Benchmark for EuRhIn (Pnma)

Band gap. Calculations give 0.00 eV with r2SCAN. Measurements give 0 eV (metallic, no gap).

Net moment. Calculations give 2.32 μB/atom with r2SCAN and 2.355 μB/atom with PBE+U. Experiment gives 2.233 μB (saturation moment per atom, 4 K, magnetisation at 5.5 T) and 2.23 μB/atom (give or take 0.1, in a field of 5.5 T, at 4 K, from the magnetisation).